Computed values

SnGeSe2 (Pmc21), freestanding sheet, thickness 1 layer | GLLB-SC | calculated E_gap 1.8 eV
Hf2S2SeTe (Pm), niobium incorporated on the hafnium sublattice (next to 5 S and 1 Se), substitution level 1/8 | optB88-vdW | D(E) averaged from about 0.4 eV below to about 0.4 eV above EF 0.426 states/eV per atom
IrSbTe (100) (Pca21), 12.8 Å thick film | MACE-MPA-0 (machine-learned potential) | γ_surf 0.8 J m⁻²
In3AlP2As2 (Pm) | PET-OMat-S (machine-learned potential) | V/N 26 Å3/atom
2H-WSSe, freestanding sheet, thickness 1 layer | r2SCAN+D3(BJ) | avg. NN distance rNN 2.450 angstrom | vertical distance between the top and bottom atoms 3.226 angstrom | a 3.234 angstrom
MoWSe4, freestanding sheet | PW91 | E_vac − E_CBM 3.6 eV
ZnAu (P63/mmc) | GGA-PBE | D(E) averaged from about 0.2 eV below to about 0.2 eV above EF 0.257 states/eV per atom | average band velocity magnitude at EF 10.75 10⁵ m/s
CaTe2 (Pa-3) | GLLB-SC | hole eff. mass (directional harmonic avg.) 1.337 m_0
Al4ZnNi (100) (I422), 9.1 Å thick film | DFT-LDA (remark: doubtful: it includes the strain energy of another functional's geometry) | γ_surf 1.3 J m⁻²
barium metaniobate (P-31m) | GGA-PBE | hole eff. mass (directional harmonic avg.) 1.153 m_0 | G_Hill 32.86 GPa | Young's modulus E in the Hill approximation 87.51 GPa | second-order elastic constant C11 196.2 GPa | second-order elastic constant C12 110.5 GPa | second-order elastic constant C13 43.55 GPa
Ga2InScO6 (P3m1), neutral oxygen vacancy (next to 1 Ga and 3 In), 30-atom cell, μi = μi(pure element) | rSCAN (remark: doubtful: it includes the strain energy of another functional's geometry) | E_form 4.9 eV
Hf2Mn (Fd-3m) | GGA-PBEsol | E_form -0.1 eV atom⁻¹
GaAuO2 (P63/mmc), neutral gold vacancy, 32-atom cell, μi = μi(pure element) | PET-OMat-S (machine-learned potential) | E_form 0.0 eV
Hg3O2Cl2 (P21/c), (010) surface, 10.6 Å film | GGA-PBE (remark: doubtful: the cells may differ in a second way, such as a distortion that only some of them made, so their differences needn't come from the stated change) | avg. NN distance rNN 2.150 angstrom | z_max − z_min of the slab's atomic positions 13.02 angstrom | separation of the closest pair of atoms 2.005 angstrom
alpha-germanium(II) selenide (Pnma) | rev-vdW-DF2 | V/N 24 Å3/atom; vs measured: volume 22.91 Å³/atom (diffraction)
Ca2PbO4 (Pbam), (010) surface, 5.0 Å film | PBE+D3 | ionization energy 4.8 eV